HSE06 run on SiSe2 (silicon diselenide) (I-42d), temperature: 300 finished: highest principal lattice thermal conductivity at 300 K from the Peierls–Boltzmann equation with the HSE06 hybrid functional = 7.37 W/mK, HSE06-BTE average κ_lat at 300 K with no isotope scattering = 7.08 W/mK, 4-phonon scattering normalised by total scattering for heat-transporting modes at 300 K (phonon Boltzmann equation, HSE06 hybrid DFT) = 13.5 %, MFP below which phonons contribute 50% of κ_lat at 300 K (HSE06, BTE) = 38.6 nm, κL along a at 300 K (HSE06, BTE) = 6.47 W/mK, κL along b at 300 K (BTE, HSE06) = 6.47 W/mK
HSE06 run on Au2S (gold(I) sulfide) (Pn-3m) finished: highest principal lattice thermal conductivity at 300 K from the Peierls–Boltzmann equation with the HSE06 hybrid functional = 4.75 W/mK
HSE06 run on Sn5Ge (Ccce), temperature: 300 finished: highest principal lattice thermal conductivity at 300 K from the Peierls–Boltzmann equation with the HSE06 hybrid functional = 10.84 W/mK, HSE06-BTE average κ_lat at 300 K with no isotope scattering = 10.32 W/mK, 4-phonon scattering normalised by total scattering for heat-transporting modes at 300 K (phonon Boltzmann equation, HSE06 hybrid DFT) = 11.8 %, MFP below which phonons contribute 50% of κ_lat at 300 K (HSE06, BTE) = 515.9 nm, κL along a at 300 K (HSE06, BTE) = 10.84 W/mK, κL along b at 300 K (BTE, HSE06) = 10.81 W/mK
HSE06 run on ordered Mg0.5Zn0.5O (P-4m2), temperature: 300 finished: highest principal lattice thermal conductivity at 300 K from the Peierls–Boltzmann equation with the HSE06 hybrid functional = 48.53 W/mK, HSE06-BTE average κ_lat at 300 K with no isotope scattering = 47.93 W/mK, 4-phonon scattering normalised by total scattering for heat-transporting modes at 300 K (phonon Boltzmann equation, HSE06 hybrid DFT) = 5.0 %, MFP below which phonons contribute 50% of κ_lat at 300 K (HSE06, BTE) = 90.7 nm, κL along a at 300 K (HSE06, BTE) = 48.53 W/mK, κL along b at 300 K (BTE, HSE06) = 48.53 W/mK
HSE06 run on MgZn7O8 (P3m1) finished: highest principal lattice thermal conductivity at 300 K from the Peierls–Boltzmann equation with the HSE06 hybrid functional = 37.25 W/mK
HSE06 run on cubic perovskite barium stannate, temperature: 300 finished: highest principal lattice thermal conductivity at 300 K from the Peierls–Boltzmann equation with the HSE06 hybrid functional = 8.01 W/mK, HSE06-BTE average κ_lat at 300 K with no isotope scattering = 8.09 W/mK, 4-phonon scattering normalised by total scattering for heat-transporting modes at 300 K (phonon Boltzmann equation, HSE06 hybrid DFT) = 13.6 %, MFP below which phonons contribute 50% of κ_lat at 300 K (HSE06, BTE) = 11.5 nm, κL along a at 300 K (HSE06, BTE) = 8.01 W/mK, κL along b at 300 K (BTE, HSE06) = 8.01 W/mK; vs expt.: thermal conductivity = 9.7 W/(m K) (cubic, ceramic, 298 K, about 95% dense, laser flash)
HSE06 run on ordered In0.2Al0.8N (Cmc2_1), temperature: 300, grain: 20 finished: highest principal lattice thermal conductivity at 300 K from the Peierls–Boltzmann equation with the HSE06 hybrid functional = 79.84 W/mK, HSE06-BTE average κ_lat at 300 K with no isotope scattering = 67.02 W/mK, 4-phonon scattering normalised by total scattering for heat-transporting modes at 300 K (phonon Boltzmann equation, HSE06 hybrid DFT) = 2.0 %, MFP below which phonons contribute 50% of κ_lat at 300 K (HSE06, BTE) = 538.8 nm, κL along a at 300 K (HSE06, BTE) = 50.46 W/mK, κL along b at 300 K (BTE, HSE06) = 70.30 W/mK
HSE06 run on Be2PN3 (Cmc2_1), temperature: 300 finished: highest principal lattice thermal conductivity at 300 K from the Peierls–Boltzmann equation with the HSE06 hybrid functional = 143.72 W/mK, HSE06-BTE average κ_lat at 300 K with no isotope scattering = 121.36 W/mK, 4-phonon scattering normalised by total scattering for heat-transporting modes at 300 K (phonon Boltzmann equation, HSE06 hybrid DFT) = 3.0 %, MFP below which phonons contribute 50% of κ_lat at 300 K (HSE06, BTE) = 144.9 nm, κL along a at 300 K (HSE06, BTE) = 101.60 W/mK, κL along b at 300 K (BTE, HSE06) = 118.10 W/mK
HSE06 run on K2YHf2O2N3 (R-3m), temperature: 300 finished: highest principal lattice thermal conductivity at 300 K from the Peierls–Boltzmann equation with the HSE06 hybrid functional = 13.70 W/mK, HSE06-BTE average κ_lat at 300 K with no isotope scattering = 10.10 W/mK, 4-phonon scattering normalised by total scattering for heat-transporting modes at 300 K (phonon Boltzmann equation, HSE06 hybrid DFT) = 11.3 %, MFP below which phonons contribute 50% of κ_lat at 300 K (HSE06, BTE) = 17.4 nm, κL along a at 300 K (HSE06, BTE) = 13.70 W/mK, κL along b at 300 K (BTE, HSE06) = 13.70 W/mK
HSE06 run on zinc-blende ZnS, temperature: 300 finished: highest principal lattice thermal conductivity at 300 K from the Peierls–Boltzmann equation with the HSE06 hybrid functional = 35.37 W/mK, HSE06-BTE average κ_lat at 300 K with no isotope scattering = 39.42 W/mK, 4-phonon scattering normalised by total scattering for heat-transporting modes at 300 K (phonon Boltzmann equation, HSE06 hybrid DFT) = 17.6 %, MFP below which phonons contribute 50% of κ_lat at 300 K (HSE06, BTE) = 305.0 nm, κL along a at 300 K (HSE06, BTE) = 35.37 W/mK, κL along b at 300 K (BTE, HSE06) = 35.37 W/mK; vs expt.: thermal conductivity = 27 W/(m K) (300 K)
HSE06 run on ordered Mg2W1.5Mo1.5O8 (P3m1), temperature: 300 finished: highest principal lattice thermal conductivity at 300 K from the Peierls–Boltzmann equation with the HSE06 hybrid functional = 20.35 W/mK, HSE06-BTE average κ_lat at 300 K with no isotope scattering = 16.75 W/mK, 4-phonon scattering normalised by total scattering for heat-transporting modes at 300 K (phonon Boltzmann equation, HSE06 hybrid DFT) = 1.6 %, MFP below which phonons contribute 50% of κ_lat at 300 K (HSE06, BTE) = 80.0 nm, κL along a at 300 K (HSE06, BTE) = 20.35 W/mK, κL along b at 300 K (BTE, HSE06) = 20.35 W/mK
HSE06 run on K7Ba5Cu7O12 (Amm2) finished: highest principal lattice thermal conductivity at 300 K from the Peierls–Boltzmann equation with the HSE06 hybrid functional = 1.25 W/mK
HSE06 run on SiB4O8 (C2), temperature: 300 finished: highest principal lattice thermal conductivity at 300 K from the Peierls–Boltzmann equation with the HSE06 hybrid functional = 81.39 W/mK, HSE06-BTE average κ_lat at 300 K with no isotope scattering = 63.10 W/mK, 4-phonon scattering normalised by total scattering for heat-transporting modes at 300 K (phonon Boltzmann equation, HSE06 hybrid DFT) = 5.2 %, MFP below which phonons contribute 50% of κ_lat at 300 K (HSE06, BTE) = 208.7 nm, κL along a at 300 K (HSE06, BTE) = 79.98 W/mK, κL along b at 300 K (BTE, HSE06) = 56.03 W/mK
HSE06 run on Co2NiCaO6 (Cm), temperature: 300 finished: highest principal lattice thermal conductivity at 300 K from the Peierls–Boltzmann equation with the HSE06 hybrid functional = 56.28 W/mK, HSE06-BTE average κ_lat at 300 K with no isotope scattering = 40.87 W/mK, 4-phonon scattering normalised by total scattering for heat-transporting modes at 300 K (phonon Boltzmann equation, HSE06 hybrid DFT) = 5.0 %, MFP below which phonons contribute 50% of κ_lat at 300 K (HSE06, BTE) = 54.7 nm, κL along a at 300 K (HSE06, BTE) = 56.28 W/mK, κL along b at 300 K (BTE, HSE06) = 51.89 W/mK
HSE06 run on Cu2MgGeTe4 (I-42m), temperature: 300 finished: highest principal lattice thermal conductivity at 300 K from the Peierls–Boltzmann equation with the HSE06 hybrid functional = 6.00 W/mK, HSE06-BTE average κ_lat at 300 K with no isotope scattering = 5.75 W/mK, 4-phonon scattering normalised by total scattering for heat-transporting modes at 300 K (phonon Boltzmann equation, HSE06 hybrid DFT) = 17.7 %, MFP below which phonons contribute 50% of κ_lat at 300 K (HSE06, BTE) = 107.5 nm, κL along a at 300 K (HSE06, BTE) = 6.00 W/mK, κL along b at 300 K (BTE, HSE06) = 6.00 W/mK
HSE06 run on ScYB2N4 (R-3m), temperature: 300 finished: highest principal lattice thermal conductivity at 300 K from the Peierls–Boltzmann equation with the HSE06 hybrid functional = 27.00 W/mK, HSE06-BTE average κ_lat at 300 K with no isotope scattering = 22.69 W/mK, 4-phonon scattering normalised by total scattering for heat-transporting modes at 300 K (phonon Boltzmann equation, HSE06 hybrid DFT) = 7.9 %, MFP below which phonons contribute 50% of κ_lat at 300 K (HSE06, BTE) = 74.3 nm, κL along a at 300 K (HSE06, BTE) = 20.43 W/mK, κL along b at 300 K (BTE, HSE06) = 20.43 W/mK
HSE06 run on AlGe2P (R3m), temperature: 300 finished: highest principal lattice thermal conductivity at 300 K from the Peierls–Boltzmann equation with the HSE06 hybrid functional = 55.58 W/mK, HSE06-BTE average κ_lat at 300 K with no isotope scattering = 55.02 W/mK, 4-phonon scattering normalised by total scattering for heat-transporting modes at 300 K (phonon Boltzmann equation, HSE06 hybrid DFT) = 6.9 %, MFP below which phonons contribute 50% of κ_lat at 300 K (HSE06, BTE) = 169.6 nm, κL along a at 300 K (HSE06, BTE) = 55.58 W/mK, κL along b at 300 K (BTE, HSE06) = 55.58 W/mK
HSE06 run on SiPS (Pbam), temperature: 300 finished: highest principal lattice thermal conductivity at 300 K from the Peierls–Boltzmann equation with the HSE06 hybrid functional = 29.07 W/mK, HSE06-BTE average κ_lat at 300 K with no isotope scattering = 16.59 W/mK, 4-phonon scattering normalised by total scattering for heat-transporting modes at 300 K (phonon Boltzmann equation, HSE06 hybrid DFT) = 16.6 %, MFP below which phonons contribute 50% of κ_lat at 300 K (HSE06, BTE) = 46.9 nm, κL along a at 300 K (HSE06, BTE) = 10.10 W/mK, κL along b at 300 K (BTE, HSE06) = 10.09 W/mK
HSE06 run on Cu2LaBS4 (P3_121), temperature: 300 finished: highest principal lattice thermal conductivity at 300 K from the Peierls–Boltzmann equation with the HSE06 hybrid functional = 2.98 W/mK, HSE06-BTE average κ_lat at 300 K with no isotope scattering = 2.88 W/mK, 4-phonon scattering normalised by total scattering for heat-transporting modes at 300 K (phonon Boltzmann equation, HSE06 hybrid DFT) = 5.1 %, MFP below which phonons contribute 50% of κ_lat at 300 K (HSE06, BTE) = 66.1 nm, κL along a at 300 K (HSE06, BTE) = 2.98 W/mK, κL along b at 300 K (BTE, HSE06) = 2.98 W/mK
HSE06 run on zinc-blende beryllium telluride, temperature: 300 finished: highest principal lattice thermal conductivity at 300 K from the Peierls–Boltzmann equation with the HSE06 hybrid functional = 87.28 W/mK, HSE06-BTE average κ_lat at 300 K with no isotope scattering = 190.38 W/mK, 4-phonon scattering normalised by total scattering for heat-transporting modes at 300 K (phonon Boltzmann equation, HSE06 hybrid DFT) = 10.3 %, MFP below which phonons contribute 50% of κ_lat at 300 K (HSE06, BTE) = 186.4 nm, κL along a at 300 K (HSE06, BTE) = 87.28 W/mK, κL along b at 300 K (BTE, HSE06) = 87.28 W/mK
HSE06 run on MgBaO2 (P3_121) finished: highest principal lattice thermal conductivity at 300 K from the Peierls–Boltzmann equation with the HSE06 hybrid functional = 4.03 W/mK
HSE06 run on ScGaB2O6 (R-3), temperature: 300 finished: highest principal lattice thermal conductivity at 300 K from the Peierls–Boltzmann equation with the HSE06 hybrid functional = 14.22 W/mK, HSE06-BTE average κ_lat at 300 K with no isotope scattering = 13.78 W/mK, 4-phonon scattering normalised by total scattering for heat-transporting modes at 300 K (phonon Boltzmann equation, HSE06 hybrid DFT) = 3.0 %, MFP below which phonons contribute 50% of κ_lat at 300 K (HSE06, BTE) = 37.1 nm, κL along a at 300 K (HSE06, BTE) = 14.22 W/mK, κL along b at 300 K (BTE, HSE06) = 14.22 W/mK
HSE06 run on NiCaSi2O6 (C2/c), temperature: 300 (remark: without scattering by spins) finished: highest principal lattice thermal conductivity at 300 K from the Peierls–Boltzmann equation with the HSE06 hybrid functional = 9.80 W/mK, HSE06-BTE average κ_lat at 300 K with no isotope scattering = 7.06 W/mK, κL along a at 300 K (HSE06, BTE) = 5.88 W/mK, κL along b at 300 K (BTE, HSE06) = 5.36 W/mK, lattice part of the thermal conductivity parallel to c at 300 K (Boltzmann transport theory, HSE06 hybrid DFT) = 9.60 W/mK
HSE06 run on Mg3Ge2Te6 (P-31c), temperature: 300 finished: highest principal lattice thermal conductivity at 300 K from the Peierls–Boltzmann equation with the HSE06 hybrid functional = 1.45 W/mK, HSE06-BTE average κ_lat at 300 K with no isotope scattering = 1.24 W/mK, 4-phonon scattering normalised by total scattering for heat-transporting modes at 300 K (phonon Boltzmann equation, HSE06 hybrid DFT) = 9.5 %, MFP below which phonons contribute 50% of κ_lat at 300 K (HSE06, BTE) = 24.2 nm, κL along a at 300 K (HSE06, BTE) = 1.45 W/mK, κL along b at 300 K (BTE, HSE06) = 1.45 W/mK